Compound & Space group & Case & Functional & Calculated electronic band gap [eV] & lab value \\
\hline
europium iron garnet (Eu$_{3}$Fe$_{5}$O$_{12}$) & - & - & r2SCAN+U & 0.6 & - \\
BaCuSeF & #129 & r2SCAN-optimized structure & HISS & 3.0 & band gap 3.0 eV (optical measurement) \\